{"compound": "Sn2Ge2SeS2Te", "space_group": "Pm", "system": "-1.6% uniaxial strain along [001]", "method": "rev-vdW-DF2", "V/N [Å³/atom]": 26}
{"compound": "GaAlSb2", "space_group": "R3m", "method": "MACE-MPA-0+D3(BJ) (machine-learned potential)", "V/N [Å³/atom]": 29}
{"compound": "tetragonal CdPd2La2", "space_group": "P4/mbm, no. 127", "method": "PET-MAD-S 1.6 (machine-learned potential)", "V/N [Å³/atom]": 25}
{"compound": "In3NAs2", "space_group": "Immm", "method": "SCAN", "V/N [Å³/atom]": 19}
{"compound": "β-Si3N4", "space_group": "P63/m", "system": "-1.5% biaxial strain in the (0001) plane", "method": "PBE", "V/N [Å³/atom]": 10, "experimental value": "unstrained Si3N4 (P63/m): volume = 10.39 Å³/atom (200 K, diffraction)"}
{"compound": "tetragonal VTaSe5", "space_group": "I4mm, no. 107", "method": "PBE", "V/N [Å³/atom]": 38}
{"compound": "rhombohedral SnMg2GeO6", "space_group": "R3, no. 146", "method": "PBEsol", "V/N [Å³/atom]": 10}
{"compound": "orthorhombic Sn4ZnCdO10", "space_group": "Amm2, no. 38", "system": "under biaxial strain of -2% in the (010) plane", "method": "PBEsol", "V/N [Å³/atom]": 13}
{"compound": "WO2", "space_group": "Fm-3m", "system": "at 6 GPa", "method": "r2SCAN", "V/N [Å³/atom]": 10, "experimental value": "WO2 (P21/c) at ambient pressure: volume = 11.09 Å³/atom (diffraction)"}
{"compound": "monoclinic AlAuCl2Br2", "space_group": "Cm, no. 8", "method": "PET-OMAD-S+D3(BJ) (machine-learned potential)", "V/N [Å³/atom]": 24}
{"compound": "B2 cobalt aluminide", "method": "EAM (force field)", "V/N [Å³/atom]": 13}
{"compound": "PbAsO3", "space_group": "Fm-3m", "system": "at 2 GPa", "method": "MACE-MPA-0 (machine-learned potential)", "V/N [Å³/atom]": 13}
{"compound": "rhombohedral ordered Mg0.5Zn0.5O", "space_group": "R-3m, no. 166", "system": "-0.8% uniaxial deformation along [1-100]", "method": "PET-OMat-S (machine-learned potential)", "V/N [Å³/atom]": 10}
{"compound": "rhombohedral HgCdSTe", "space_group": "R3m, no. 160", "system": "under 1 GPa pressure", "method": "PBEsol+D3", "V/N [Å³/atom]": 28}
{"compound": "δ-tungsten mononitride", "space_group": "P-6m2, no. 187", "method": "SevenNet-l3i5 (machine-learned potential)", "V/N [Å³/atom]": 10, "experimental value": "volume = 10.23 Å³/atom (diffraction)"}
{"compound": "monoclinic AgIrCu2", "space_group": "C2/m, no. 12", "method": "SevenNet-l3i5 (machine-learned potential)", "V/N [Å³/atom]": 14}
{"compound": "wurtzite Si0.5Ge0.5", "method": "PBEsol", "V/N [Å³/atom]": 21}
{"compound": "orthorhombic HfCoF6", "space_group": "Cmme, no. 67", "method": "PBE+U", "V/N [Å³/atom]": 12}
{"compound": "orthorhombic Sn8AuSb", "space_group": "C222, no. 21", "method": "SevenNet-l3i5 (machine-learned potential)", "V/N [Å³/atom]": 28}
{"compound": "orthorhombic ordered Mg0.75Zn0.25O", "space_group": "Cmmm, no. 65", "system": "-1.6% uniaxial deformation along [010]", "method": "PBE", "V/N [Å³/atom]": 10}
{"compound": "orthorhombic zirconium germanate", "space_group": "Pmn2_1, no. 31", "system": "under biaxial strain of +3% in the (100) plane", "method": "PBE", "V/N [Å³/atom]": 12, "experimental value": "unstrained ZrGeO4 (I41/a): volume = 10.41 Å³/atom (diffraction)"}
{"compound": "tetragonal AlScLa2O6", "space_group": "P4/mmm, no. 123", "system": "under 4 GPa pressure", "method": "MACE-MPA-0 (machine-learned potential)", "V/N [Å³/atom]": 12}
{"compound": "trigonal ordered W0.5Mo0.5N", "space_group": "P-3m1, no. 164", "system": "under biaxial strain of +2.4% in the (0001) plane", "method": "SevenNet-l3i5 (machine-learned potential)", "V/N [Å³/atom]": 11}
{"compound": "trigonal ordered Al0.5Ga0.5N", "space_group": "P3m1, no. 156", "system": "-1.5% uniaxial deformation along [1-100]", "method": "optB86b-vdW", "V/N [Å³/atom]": 11}
{"compound": "L10 PtZn", "method": "PBE", "V/N [Å³/atom]": 15, "experimental value": "volume = 14.40 Å³/atom (diffraction)"}
{"compound": "tetragonal BiInPd4Y4", "space_group": "P4/m, no. 83", "method": "PET-OMAD-S (machine-learned potential)", "V/N [Å³/atom]": 22}
{"compound": "hexagonal ordered Cd0.5Mg0.5S", "space_group": "P-6m2, no. 187", "method": "rVV10", "V/N [Å³/atom]": 27}
{"compound": "rhombohedral Al3Sc4N7", "space_group": "R-3m, no. 166", "system": "under biaxial strain of +2% in the (0001) plane", "method": "r2SCAN", "V/N [Å³/atom]": 10}
{"compound": "trigonal Cr2HfCN2", "space_group": "P-3m1, no. 164", "system": "under 2 GPa pressure", "method": "PBEsol", "remark": "doubtful", "V/N [Å³/atom]": 11}
{"compound": "trigonal ordered Sn0.5Ge0.5", "space_group": "P3m1, no. 156", "method": "PBEsol", "V/N [Å³/atom]": 29}
{"compound": "PbHgSSe", "space_group": "R3m", "method": "PBEsol", "V/N [Å³/atom]": 24}
{"compound": "tetragonal CoMnB2", "space_group": "I-4m2, no. 119", "method": "SevenNet-l3i5 (machine-learned potential)", "V/N [Å³/atom]": 8}